First-principles data

In the lab, SiS2 (bulk chain structure of edge-sharing tetrahedra, Ibam) shows a highest zone-centre phonon of 630 cm⁻¹ (Raman).
Q: What does rev-vdW-DF2 give for CdI2-type SiS<sub>2</sub> (remark: without LO-TO splitting)?
A: The highest phonon wavenumber at q = 0 (without LO–TO splitting) is 559 cm⁻¹.

Q: What does MACE-MPA-0 (machine-learned potential) give for Mn1 Si4 (space group Im-3m)?
A: The enthalpy of formation is 0.08 eV/atom.

Q: What does rMS-RPBEl give for Hg1 K2 Te1 (space group Fm-3m)?
A: The enthalpy of formation is -0.78 eV/atom.

Task: estimate the DFT-HSE06 result for CsRbSe (space group P4/nmm) (on the lattice of CsKSe).
Answer: calculated E<sub>gap</sub> 2.88 eV

Q: What does PET-OMAD-S (machine-learned potential) give for ReB2-type RuB2 (space group P63/mmc) (+2% uniaxial strain along [0001]) (remark: without LO-TO splitting)?
A: The highest phonon wavenumber at q = 0 (without LO–TO splitting) is 717 cm⁻¹.

Q: What does BEEF-vdW give for C1 Si1 Y3 (space group Pm-3m)?
A: The N(E) within ~0.2 eV of E<sub>F</sub> is 0.436 states/eV per atom.

Task: estimate the DFT-HSE06 result for Ir2 Ta1 Ti1 (space group Pm).
Answer: enthalpy of formation -0.88 eV/atom

Q: What does DFT-r2SCAN give for Ge5 Pb2 Si3 (space group R3m)?
A: The N(E) within ~0.2 eV of E<sub>F</sub> is 0.104 states/eV per atom.

Task: estimate the PET-OMat-S+D3(BJ) (machine-learned potential) result for Cd3SSe2 (space group Cmc21).
Answer: cell volume per atom 27.5 Å3/atom

Task: estimate the PET-MAD-S 1.6 (machine-learned potential) result for B2 Cr1 V1 (space group Amm2) (remark: without LO-TO splitting).
Answer: highest phonon wavenumber at q = 0 (without LO–TO splitting) 784 cm⁻¹

When unstrained MgTe (zincblende, F-43m) is measured, the band gap is 3.4 eV (direct, low temperature).
Q: What does PBEsol+D3(BJ)+SOC give for MgTe (space group R-3m) (-0.5% biaxial strain in the (0001) plane)?
A: The calculated minimum vertical band gap is 1.954 eV.

Task: estimate the DFT-r2SCAN result for Ba1 P2 Ti2 (space group I4/mmm).
Answer: phonon resistivity ρ<sub>ph</sub> perpendicular to c at T = 300 K 34.00 μΩ·cm, ρ<sub>c</sub> (phonon-limited, 300 K) 73.77 μΩ·cm, dimensionless electron–phonon coupling λ<sub>el</sub>-ph 0.502 and electron mean free path (EMFP) at 300 K 3.921 nm

Task: estimate the DFT-HSE06 result for CdSnAsSb (space group R3m) (+4.5% uniaxial strain along [0001]).
Answer: calculated E<sub>gap</sub> 0.00 eV

In the lab, unstrained SrFeO3 (Pm-3m) shows a saturation moment per atom of 0.7 μB (in a saturating field, 4 K, pulsed-field magnetization along [111]).
Q: What does r2SCAN+rVV10 give for cubic SrFeO<sub>3</sub> (+4.5% uniaxial strain along [001])?
A: The magnetic moment is 0.79 μ_B/atom.

Task: estimate the PET-OMAD-S (machine-learned potential) result for H6 La1 Na1 Ru1 (space group F-43m).
Answer: enthalpy of formation -0.42 eV/atom

Q: What does DFT-PBEsol give for C2 N2 V1 Zr3 (space group P-6m2)?
A: The K<sub>0</sub> is 266 GPa.

Q: What does HISS give for Ni1 Se1 Te1 (space group P3m1)?
A: The N(E) within ~0.2 eV of E<sub>F</sub> is 0.296 states/eV per atom and the ⟨v<sub>F</sub>⟩ is 6.200 10⁵ m/s.

Q: What does OFR2 give for β-cristobalite SiO2 (space group I-42d) (+1.5% biaxial strain in the (100) plane)?
A: The strain energy per atom is 1.491 meV/atom and the mean in-plane stress σ<sub>∥</sub> (positive = tensile) is 1.317 GPa.

Q: What does DFT-HSE06 give for Mo2 S4 Se2 Ti1 (space group P-3m1)?
A: The calculated E<sub>gap</sub> is 0.00 eV.

Q: What does MS-B86bl give for Gd1 O2 Sc1 (space group R-3m)?
A: The enthalpy of formation is -2.78 eV/atom.

Task: estimate the rVV10 result for Cl1 Hg1 I2 (space group P1).
Answer: G<sub>VRH</sub> 4.51 GPa, VRH-averaged elastic modulus E 12.13 GPa and Hill-averaged Poisson ratio 0.346

Task: estimate the DFT-PBEsol result for Se5 Sn1 Zn4 (space group I-4).
Answer: K<sub>0</sub> 56 GPa

Q: What does PET-MAD-S 1.6 (machine-learned potential) give for MgCdGa4O8 (space group F-43m)?
A: The K<sub>0</sub> is 178 GPa.

Q: What does DFT-HSE06 give for Cs1 I6 Rb1 Zn2 (space group Cm)?
A: The Γ-point frequency of the computational cell's topmost phonon branch is 193.4 cm⁻¹ and the energy relative to the composition-weighted average of CsZnI<sub>3</sub> and RbZnI<sub>3</sub> in their Cmc21 forms is 0.193 meV/atom.

Q: What does GW (G0W0 from r2SCAN) give for Be2 Mg1 Te5 Zn2 (space group R3m)?
A: The calculated E<sub>gap</sub> is 2.94 eV.

Q: What does PBEsol+DMFT give for Al2 Fe7 (space group P-3m1) (+1.2% biaxial strain in the (0001) plane)?
A: The calculated E<sub>gap</sub> is 0.00 eV.

Q: What does PET-OMAD-S (machine-learned potential) give for C4 Ta1 Ti2 W1 (space group R3m) (remark: without LO-TO splitting)?
A: The highest phonon wavenumber at q = 0 (without LO–TO splitting) is 717 cm⁻¹.

Q: What does GW (G0W0 from HSE06) give for As2 Ga1 In3 P2 (space group Amm2) (+3.38% shear strain between [100] and [010])?
A: The calculated minimum vertical band gap is 0.915 eV.

Task: estimate the DFT-r2SCAN result for Ir4 Sc1 Y1 (space group F-43m).
Answer: cell volume per atom 17.2 Å3/atom

Q: What does SevenNet-0 (machine-learned potential) give for SnNb2O6 (space group C2/c) (-2.4% uniaxial strain along [100])?
A: The strain energy per atom is 2.508 meV/atom and the uniaxial tensile stress (negative in compression) is -2.481 GPa.

Q: What does DFT-r2SCAN give for Al1 Ta1 (space group Cmmm)?
A: The K<sub>0</sub> is 168 GPa.

Q: What does DFT-r2SCAN give for AuSiP2 (space group P-4m2)?
A: The (ρλ)_ab is 17.61 10⁻¹⁶ Ω m² and the ρ<sub>0λ</sub> along c is 31.07 10⁻¹⁶ Ω m².